crystal & symmetry & system & functional & remark & result & lab value \\
\hline
Ag1 Ca1 Cu2 Zn2 & P-3m1 & - & HSE03 & - & lowest Γ-point phonon frequency excluding acoustic modes (imaginary reported as negative) 78.09 cm^-1 & - \\
gallium(II) sulfide & Pnnm & - & r²SCAN & - & lowest Γ-point phonon frequency excluding acoustic modes (imaginary reported as negative) 67.62 cm^-1; direction-averaged lattice contribution to the thermal conductivity at 300 K 10.84 W/mK; average κ$_L$ at 300 K (isotopically pure) 10.95 W/mK & GaS (P63/mmc): thermal conductivity = 10 W/(m K) (single crystal, in the basal plane, 295 K, steady-state heat flow) \\
Al1 B1 Ga1 La1 Mn2 & P4mm & - & r²SCAN & doubtful & lowest Γ-point phonon frequency excluding acoustic modes (imaginary reported as negative) 115.6 cm^-1 & - \\
Al3 P2 Sb1 & I-4m2 & -1% uniaxial strain along [001] & PBEsol & - & lowest Γ-point phonon frequency excluding acoustic modes (imaginary reported as negative) 77.71 cm^-1; direction-averaged lattice contribution to the thermal conductivity at 300 K 26.65 W/mK; κ$_L$ perpendicular to c at 300 K 31.25 W/mK; average κ$_L$ at 300 K (isotopically pure) 26.99 W/mK & - \\
Nb4 W5 & P-3m1 & - & HSE06 & - & lowest Γ-point phonon frequency excluding acoustic modes (imaginary reported as negative) 114.9 cm^-1 & - \\
Pd3 Si1 & Pm-3m & - & HISS & - & lowest Γ-point phonon frequency excluding acoustic modes (imaginary reported as negative) -129.6 cm^-1 & - \\
copper aluminum disulfide & P6$_3$/mmc & - & GAM & - & lowest Γ-point phonon frequency excluding acoustic modes (imaginary reported as negative) 28.11 cm^-1; mean high-frequency relative permittivity 6.124; long-wavelength refractive index n$_∞$ averaged over polarisation directions 2.475 & CuAlS2 (chalcopyrite, I-42d): refractive index = 2.4 \\
Pt1 Sn1 & P6$_3$/mmc & on the lattice of TiSn & SOGGA & doubtful: it relaxed to a cell whose proportions differ from the given one's by over 8% & lowest Γ-point phonon frequency excluding acoustic modes (imaginary reported as negative) 53.17 cm^-1 & - \\